DFT results

Calculations on tetragonal Ta5Si3 with DFT-r2SCAN yield an E_form of -0.67 eV/atom. When Ta5Si3 (I4/mcm) is measured, the formation enthalpy is -76 kcal/mol (298 K).
With PBE+D3, we obtain for kotoite (Mg3(BO3)2) (remark: of the electrons alone, at long wavelengths) a n of 1.70 and a Δn of 0.0224. In the lab, it shows a refractive index of 1.6748 (kotoite, orthorhombic, at 589 nm, greatest principal value).
Calculations on InP with HSEsol (remark: of the electrons alone, at long wavelengths) yield a n of 3.03 and a Δn of 0.000. In experiments on it, the refractive index is 3.549 (at 619.9 nm, spectroscopic ellipsometry).
With DFT-HSE06, we obtain for LiCa3OsO6 in R-3c a unit cell dimension a of 9.264 Å and a cell length c of 10.736 Å. As measured, it has a = 9.274, c = 10.78 Å (290 K, diffraction).